DFT results

We ran mBEEF on AlPt3Mn2 (#99) (same cell size and shape as Mn2Au3Al) and found that its net magnetic moment μ is 1.43 Bohr magnetons per atom. We ran MACE-MPA-0 (machine-learned potential) on In2LaNaCl6 (#146) and found that its elastic stiffness coefficient c44 is 5.20 GPa, its polycrystalline Poisson's ratio ν (Hill average) is 0.382, its polycrystalline longitudinal sound velocity is 2.524 km s⁻¹, its speed of sound (shear waves, polycrystal) is 1.104 km s⁻¹ and its θD from elastic constants is 115.6 K. When Hg2Pb2SSe3 (#160) is calculated with MACE-MPA-0 (machine-learned potential), the volume per atom is 34.3 Å^3/atom. When V3B4 (Immm) is calculated with r2SCAN meta-GGA, the lattice parameter along the a axis is 2.970 angstrom, the unit-cell parameter b is 3.029 angstrom, the c-axis length is 13.16 angstrom, the density is 5.500 g/cm^3, the mean nearest-neighbor separation is 1.952 angstrom and the shortest bond length from B to its first coordination sphere is 1.726 angstrom. Experimentally, it has a = 2.982, b = 3.06, c = 13.225 Å (295 K, diffraction, on the paper's own axes) and a density of 5.44 g/cm³ (D7b, Mn3B4 type, X-ray density).